Computed values

compound & space group & case & theory & remark & result & lab value \\
\hline
Y4Zn4AlPb & P4/m & -1.6% biaxial strain in the (100) plane & PET-MAD-S 1.6 (machine-learned potential) & - & V/N 21.8 Å^3/atom & - \\
FrK2AgAu2P2 & C2/m & - & DFT-PBEsol & - & extinction coefficient k at 193 nm 1.147 & - \\
V4RhPt & F-43m & +1.2% biaxial strain in the (001) plane & DFT-PBEsol & - & average DOS within approximately ±0.2 eV of the Fermi level 0.942 states/eV per atom; strain energy 3.365 meV atom⁻¹; mean in-plane stress σ_∥ (positive = tensile) 3.471 GPa & - \\
InSbO4 & Cmmm & - & CHGNet 0.3.0 (machine-learned potential) & - & V/N 12.8 Å^3/atom & - \\
In2AlSe4 & I-4 & - & DFT-r2SCAN & - & V/N 29.3 Å^3/atom & - \\
CoAg6Al & P4/mmm & - & DFT-PBEsol & not the ground state & V/N 15.7 Å^3/atom & - \\
Sn4Ge5Si5 & R3m & -1% biaxial strain in the (0001) plane & vdW-DF2 & - & V/N 27.7 Å^3/atom & - \\
NiAlCl6 & C2/m & +3% biaxial strain in the (100) plane & r²SCAN+rVV10 & - & longest center-to-vertex distance in the Ni coordination polyhedron 2.374 Å; strain along the (100) plane normal -1.265 % & - \\
Cu2AgIn4 & R-3m & - & DFT-HSE06 & - & V/N 21.2 Å^3/atom & - \\
BaZn2P2 & P-3m1 & - & vdW-DF-cx & doubtful: it includes the strain energy of another functional's geometry & formation energy from the elements -0.70 eV per atom & - \\
Mg2ScAl & I4/mmm & - & PET-OMat-S (machine-learned potential) & - & lowest q = 0 optical phonon frequency ν_opt (minus sign if imaginary) 144.7 1/cm & - \\
Sr2AlNbO6 & P4/mmm & P4/mmm order with 33% unlike pairs & r²SCANh & doubtful: it includes the strain energy of another functional's geometry & ΔE relative to the Fm-3m configuration 63.12 meV atom⁻¹ & - \\
ordered Mg0.25Zn0.75S0.25Te0.75 & Amm2 & +2% uniaxial strain along [100] & PET-OMat-S (machine-learned potential) & - & V/N 28.6 Å^3/atom & - \\
CaLaAgSSe2 & Cmcm & - & DFT-PBEsol & - & computed bandgap 1.42 eV & - \\
CdGa4Bi4Se & R3m & - & PET-OMat-S (machine-learned potential) & - & V/N 33.1 Å^3/atom & - \\
FeTi2Ga2 & P4/mbm & - & DFT (LDA) & - & total magnetic moment per atom 0.16 μB/atom & - \\
YFeZn5 & P4/mmm & - & MACE-MPA-0 (machine-learned potential) & not the ground state & bulk modulus K 67 GPa & - \\
C2Cl4N3As & Cmcm & - & r²SCAN+D3(BJ) & - & V/N 20.0 Å^3/atom & - \\
kyanite (Al2SiO5) & P-1 & - & DFT-r2SCAN & - & lattice constant a 5.568 Å; unit-cell parameter b 7.123 Å; unit-cell parameter c 7.851 Å; volumetric mass density 3.671 g/cm3; mean nearest-neighbor separation 1.717 Å; shortest Al–neighbor distance in the first coordination shell 1.819 Å & a = 7.12, b = 7.848, c = 5.574 Å (single crystal, single-crystal X-ray diffraction, on the paper's own axes), density = 3.675 g/cm³ (kyanite, X-ray density) \\
M'-YTaO4 & P2/c & - & AM05 & - & effective mass of electrons 1.68 mₑ & - \\
Ba2Na2Te2Se & C2/m & - & PET-OMat-S (machine-learned potential) & - & isotropic shear modulus μ (Hill approximation) 12.44 GPa; Young's modulus (Voigt–Reuss–Hill average) 31.35 GPa; ν_H 0.260; polycrystalline P-wave velocity 3.096 km s⁻¹; v_t (polycrystal) 1.764 km s⁻¹; θ_D^el 172.4 K & - \\
TiRuRhAl & F-43m & +2.4% biaxial strain in the (110) plane & DFT-HSE06 & doubtful & computed direct band gap 0.218 eV & - \\
Fe2CoNiB4 & Pm & Pm order & DFT-r2SCAN & - & V/N 7.8 Å^3/atom & - \\
Mn2Cu3Al & P4mm & - & mBEEF & - & average DOS within approximately ±0.2 eV of the Fermi level 0.427 states/eV per atom; DOS spin polarization near E_F -23.55 %; max. atomic spin moment m_s 3.866 μB & Mn2Cu3Al (cubic, Fd-3m): ordered moment = 4.5 μB (for Mn, 4.2 K) \\
ordered In0.25Ga0.375Al0.375As & P3m1 & - & DFT-r2SCAN & - & V/N 24.2 Å^3/atom & - \\
LiAg4 & Immm & - & optPBE-vdW & - & formation energy from the elements -0.11 eV per atom & - \\
BaSiP2O8 & C2/m & - & BEEF-vdW & doubtful: it includes the strain energy of another functional's geometry & formation energy from the elements -2.63 eV per atom & - \\
CoPd3 & Pmmn & spins 90° spiral & AM05 & - & average DOS within approximately ±0.4 eV of the Fermi level 1.512 states/eV per atom; max. atomic spin moment m_s 2.195 μB; total energy relative to the calculation initialised with parallel magnetic moments 110.1 meV per Co atom & CoPd3 (phase not stated): ordered moment = 2 μB (for Co, neutron diffraction) \\
ordered Ga0.6Al0.4P0.8Sb0.2 & R3m & - & LAK & - & effective mass of electrons 0.23 mₑ & - \\
BaHOBr & P63mc & on the lattice of SrHOBr & DFT-r2SCAN & doubtful: two programs disagree under PBEsol & direction-averaged hole mass m_h (harmonic mean) 2.870 mₑ & - \\
PtIrGeSi & Pm & +0.75% biaxial strain in the (010) plane & DFT-PBEsol & - & V/N 15.2 Å^3/atom & - \\
MgCu2PbSe4 & I-4 & - & DFT-PBEsol & - & computed bandgap 0.00 eV & - \\